First-principles data

Formula  Symmetry  Case  experimental value  Functional  Remark  Result
PtSe  -  sheet  -  rev-vdW-DF2  -  average DOS within approximately ±0.2 eV of the Fermi level 0.652 states/eV per atom
monoclinic As6 Sb1 Sn5  Cm, #8  +0.5% biaxial strain in the (100) plane  -  PBE  -  cell volume per atom 26.3 Å^3/atom
hexagonal N2 Si1 Zn1  P$\bar{6}$m2, #187  -  -  LDA  -  average DOS within approximately ±0.2 eV of the Fermi level 0.265 states/eV per atom; mean magnitude of the group velocity on the Fermi surface 5.340 10⁵ m/s; c$_{11}$ 361.3 GPa; c$_{12}$ 361.3 GPa; c$_{13}$ 3.54 GPa; c$_{33}$ 155.2 GPa
P1 Pb1 S3  -  2D slab, on the lattice of SnPS3  -  optB86b-vdW  -  average electron effective mass 0.83 mₑ
InGa2BAs4  P3m1  -  -  r2SCAN  -  average DOS within approximately ±0.2 eV of the Fermi level 0.027 states/eV per atom
Al5P3As2  R3m  -  -  PBE  -  average electron effective mass 0.33 mₑ
ZrGeTe4  Cmc21  -2.4% uniaxial strain along [001]  -  PBE+D3(BJ)  -  strain energy per atom 3.992 meV atom⁻¹; uniaxial stress (+ tensile, − compressive) -1.865 GPa
tetragonal Hf1 O4 Zr1  P$\bar{4}$m2, #115  -  -  PBE  doubtful  direction-averaged hole mass m$_h$ (harmonic mean) 1.269 mₑ
cubic As1 Na3  Fm$\bar{3}$m, #225  -  -  optB88-vdW  -  frequency of the lowest Γ-point optical mode (negative values denote imaginary frequencies) 95.34 cm^-1
monoclinic Cl8 Ti1 Zr1  P2, #3  +1.5% biaxial strain in the (001) plane, other dimensions held  -  CHGNet 0.3.0+D3(BJ) (machine-learned potential)  -  strain energy per atom 1.240 meV atom⁻¹; average in-plane stress (tensile positive) 0.492 GPa
orthorhombic Hf1 O6 Pb2 Ti1  Pmm2, #25  +2% uniaxial strain along [010]  -  PBEsol  -  length of lattice vector a 4.001 Å; cell length b 8.094 Å; c 4.143 Å; density ρ 9.119 g/cm³; mean NN distance 2.049 Å; d$_{min}$(Ti–first shell) 1.774 Å
cuprite-type Ag$_2$O  -  -  volume = 17.50 Å³/atom (diffraction)  PBE  -  cell volume per atom 18.8 Å^3/atom
orthorhombic Li2 S3  Cmc2$_1$, #36  -  -  r²SCAN+D3(BJ)  -  average electron effective mass 0.62 mₑ
orthorhombic Pd1 Si4 Ti1  F222, #22  at 20 GPa  -  PBEsol  -  cell volume per atom 12.6 Å^3/atom
Hf3ZrSSe7  -  sheet  -  PBEsol  -  formation energy -1.35 eV per atom
Ga7P6As  Imm2  -  -  PBE  -  cell volume per atom 21.2 Å^3/atom
tetragonal K1 La1 O6 Ru2  P4/mmm, #123  -  -  WC  doubtful  max. atomic spin moment m$_s$ 0.182 Bohr magnetons
orthorhombic B1 Ga2 P3  Imm2, #44  +3% biaxial strain in the (001) plane  -  PBEsol  -  cell volume per atom 17.5 Å^3/atom
Cd4SSeTe2  P3m1  -  -  r2SCAN  -  formation energy -0.63 eV per atom
orthorhombic Cl2 Ni2 O1 S1  Pmm2, #25  -  -  optB88-vdW  -  formation energy -0.81 eV per atom
orthorhombic Ge1 Si7  Amm2, #38  at 4.5 GPa  -  PET-OMAD-S (machine-learned potential)  without LO-TO splitting  highest optical phonon frequency at Γ 524 cm^-1
trigonal Se  -  -  a = 4.364, c = 4.959 Å (trigonal (A8)), density = 4.8 g/cm³ (grey, 298 K)  r²SCAN+D3(BJ)  -  c 5.023 Å; density ρ 4.836 g/cm³; mean NN distance 2.383 Å; d$_{min}$(Se–first shell) 2.383 Å; longest Se–X distance (X = first-shell neighbor) 2.383 Å
tetragonal Cu1 Si4 Ti2 Zn1  P$\bar{4}$m2, #115  +2.4% biaxial strain in the (110) plane  -  PBEsol  -  cell volume per atom 14.1 Å^3/atom
Ge1 Pb3 Se4  -  2D slab  -  PBEsol  doubtful: it includes the strain energy of another functional's geometry  formation energy -0.13 eV per atom
α-Bi$_2$SeO$_5$  -  -  volume = 15.91 Å³/atom (293 K, diffraction)  PBE+D3(BJ)  -  cell volume per atom 16.1 Å^3/atom
orthorhombic Pb3 S4 Sn1  Cmmm, #65  at 6 GPa  -  PBEsol  -  computed band-gap energy 0.00 eV
ZrO2  P42/nmc  +1.5% biaxial strain in the (110) plane  -  rigid-ion Morse (force field)  doubtful  strain energy per atom 11.20 meV atom⁻¹; average in-plane stress (tensile positive) 10.57 GPa
matlockite-type SrFBr  P4/nmm  +5.4% shear strain between [001] and [110]  -  LDA  -  computed band-gap energy 5.13 eV
monoclinic Ge2 Ni1 Ru1  P2$_1$/m, #11  -1.2% biaxial strain in the (001) plane  -  rSCAN  -  average DOS within approximately ±0.2 eV of the Fermi level 0.281 states/eV per atom; strain energy per atom 3.310 meV atom⁻¹; average in-plane stress (tensile positive) -3.156 GPa
monoclinic Co2 Ga1 Li1 O4  C2/m, #12  +3% biaxial strain in the (001) plane  -  r2SCAN  -  strain energy per atom 12.65 meV atom⁻¹; average in-plane stress (tensile positive) 6.048 GPa
Be5ZnO6  Cm  +2% biaxial strain in the (001) plane  -  HSE06@PBE  -  computed direct gap E$_g$,dir 5.896 eV
Rh  Fm-3m  -  C44 = 184 GPa (fcc, 300 K)  PBE  -  c$_{44}$ 181.2 GPa